DFT results

GAM predicts that hexagonal MgNaAt3 (#194) (under 3 GPa) (remark: doubtful) has a mean electronic relative permittivity of 4.882 and a long-wavelength refractive index (mean over directions) of 2.209.
PBEsol predicts that tetragonal GeS2 (I-42d) has a volume of 23.4 Å³/atom. In the lab, it shows a volume of 22.88 Å³/atom (diffraction).
SevenNet-0 (machine-learned potential) predicts that orthorhombic AlZnNi (#47) (remark: doubtful: it relaxed to a cell whose proportions differ from the given one's by over 8%) has an energy of formation of -0.37 eV/atom.
PBEsol gives monoclinic Al3In4P6As (#8) (keeping the In4Al3P6Sb lattice) a calculated smallest direct gap of 1.175 eV.
PET-MAD-S 1.6 (machine-learned potential) gives CdHgS2 (C2) (+2.4% biaxial strain in the (010) plane) an energy relative to the unstrained cell of 5.738 meV/atom and a mean in-plane stress, positive in tension of 1.625 GPa.
PBEsol+D3(BJ)-ATM gives cubic K2CsP (#225) a mean electron mass of 0.36 m_e.
PBEsol predicts that monoclinic Al3Cd3Sb3S2O (#8) has an energy of formation of -0.50 eV/atom.
r2SCAN gives rhombohedral GaLiH (#166) a lattice constant a of 4.299 Å and a mean distance from the Li site to its 4 nearest neighbours of 2.358 Å.
rev-vdW-DF2 gives Rb2Na2MgZn3As4 (Fmm2) (at 4.5 GPa) a calculated smallest direct gap of 0.485 eV.
r2SCAN gives Ba5SrSSe3Te2 (Cm) (remark: doubtful) a mean electron mass of 0.41 m_e.
r2SCAN predicts that PdIn (Pm-3m) (+2% biaxial strain in the (111) plane) has a lattice constant a of 3.293 Å, a density of 10.30 g/cm³, a mean distance to the nearest neighbour of 2.782 Å, a shortest distance from Pd to its first shell of neighbours of 2.782 Å, a longest distance from Pd to its first shell of neighbours of 2.874 Å and a strain normal to the (111) plane of -1.648 %. As measured, unstrained PdIn (CsCl type, Pm-3m) has a = 3.22 Å.
r2SCAN gives Cd6PbTe7 (R3m) a calculated band gap of 1.18 eV.
rev-vdW-DF2 gives tetragonal AlCuSe2 (#84) a calculated band gap of 2.27 eV. Experiment gives AlCuSe2 (I-42d) a band gap of 2.61 eV (diffuse reflectance).
PBEsol gives orthorhombic Sn5Zn (#65) a density of states within about 0.2 eV of the Fermi level of 0.522 states/eV per atom, a shear modulus (Hill average) of 10.66 GPa, a Young's modulus (Hill average) of 30.03 GPa, a Poisson's ratio (Hill average) of 0.409, a longitudinal speed of sound in a polycrystal of 3.057 km/s and a transverse speed of sound in a polycrystal of 1.200 km/s.
r2SCAN gives orthorhombic SnPb4Te5 (#71) a calculated smallest direct gap of 0.794 eV. Experimentally, Pb0.8Sn0.2Te (alloy, Fm-3m) has a band gap of 0.21 eV (300 K, p-type, electrolyte contact, near-surface region, capacitance-voltage extrapolation).
HSE06 gives monoclinic Pb2Li2S3 (#12) a calculated band gap of 1.46 eV.
r2SCAN predicts that orthorhombic WP2 has a lattice constant a of 3.182 Å, a lattice constant b of 11.17 Å, a lattice constant c of 4.991 Å, a density of 9.202 g/cm³, a mean distance to the nearest neighbour of 2.267 Å and a shortest distance from P to its first shell of neighbours of 2.158 Å. Experimentally, it has a = 3.168, b = 11.165, c = 4.975 Å (295 K, X-ray diffraction, on the paper's own axes) and a density of 9.17 g/cm³ (MoP2 type).
r2SCAN gives D022 VPd3 (I4/mmm) (+1.5% shear strain between [100] and [001]) a mean distance to the nearest neighbour of 2.718 Å, a shortest distance from Pd to its first shell of neighbours of 2.716 Å and a longest distance from Pd to its first shell of neighbours of 2.762 Å.
HISS+SOC gives trigonal HgNaRbF6 (#149) a volume of 19.5 Å³/atom.
OFR2 gives hexagonal IrTiSc (#189) an energy of formation of -0.78 eV/atom.
PBEsol gives rhombohedral Sn3Pb5 (#160) (remark: without LO-TO splitting) a top optical phonon of 144 cm-1.
PBEsol+U gives BaZnSi (P63/mmc) a density of states within about 0.2 eV of the Fermi level of 0.338 states/eV per atom.
HISS+SOC gives rhombohedral ZnHg2MgSe4 (#160) a calculated smallest direct gap of 1.184 eV.
rVV10 predicts that orthorhombic BN (#42) has a calculated band gap of 3.43 eV. Measurements on BN (phase not stated) find a band gap of 6.4 eV (300 K, indirect).